Simulation summary

crystal; symmetry; system; lab value; method; remark; result
ScAl(BO3)2; R-3; -; -; r2SCAN meta-GGA; -; atomic volume 8.9 Å3/atom
Nb4O11; P1, #1; -; -; r2SCAN meta-GGA; -; "shear modulus μ 51 GPa; elastic modulus (E) 135 GPa"
BLaO3; C2/c, #15; -; BLaO3 (Pnma): volume = 12.39 Å³/atom (296 K, diffraction); a learned potential, on a structure that the potential relaxed and DFT didn't; -; "mean atomic volume of the structure optimised with a machine-learned potential and not with DFT 12.45 Å3/atom; energy of formation ΔEf from a machine-learned interatomic potential at the geometry optimized with that potential rather than DFT -3.436 eV/atom; MLP-predicted formation energy with respect to competing phases for a structure relaxed by the MLP only, without DFT 22 meV per atom"
MgSc2Te6Zr; P-31m, #162; -; -; r2SCAN+rVV10; -; calculated smallest valence-to-conduction band separation at the same k-point 1.21 eV
Co3CuGa4; Im-3m, #229; -; -; r2SCAN+D3; -; "largest site-resolved magnetic moment 0.84 μB; Js 0.28 T; spin polarization ratio at the Fermi energy (absolute value) 7 %; energy change from FM to the most stable non-FM ordering 11 meV per magnetic atom"
Ir3Nb3Pt2; P42/n, #86; -; -; r2SCAN meta-GGA; -; bulk modulus B0 288 GPa
ZrIrGa2; Cmcm; (112) surface; -; r2SCAN meta-GGA; -; specific surface energy 1.54 J/m²
CrGaS3; P31c, #159; (10-10) face; -; r2SCAN+rVV10; -; workfunction 5.46 eV
GaGe2Si15Te2; Cmc21, #36; (023) face; -; r2SCAN+D4; may be polar; specific surface energy 1.40 J/m²
Hf6NTe2; P21; -; -; r2SCAN meta-GGA; -; "density 10.75 g cm⁻³; decomposition energy ΔEd (compound minus competing phases) 100 meV per atom; crystal binding energy relative to isolated atoms 6.03 eV/atom; DOS(EF) 0.54 per eV per atom"
La4Ni3O10; Cmce; (171) surface; -; r2SCAN meta-GGA; -; specific surface energy 1.21 J/m²
Ba6Cu6La3O25Ta3; Pmm2, #25; -; -; r2SCAN meta-GGA; -; atomic volume 13.3 Å3/atom
cubic pyrochlore Ge2O7Sc2; -; -; -; r2SCAN meta-GGA; -; atomic volume 10.1 Å3/atom
Zr4Ta9C11; P1; -; -; r2SCAN meta-GGA; -; E_f -0.83 eV/atom
B2O4Pb; P21/c, #14; -; B2O4Pb (phase not stated): density = 5.598 g/cm³ (293 K, anhydrous); r2SCAN meta-GGA; -; "density 6.55 g cm⁻³; decomposition energy ΔEd (compound minus competing phases) 18 meV per atom; crystal binding energy relative to isolated atoms 6.04 eV/atom"
Co3Ni5O8; Im-3m, #229; -; -; r2SCAN+U; -; bulk modulus B0 205 GPa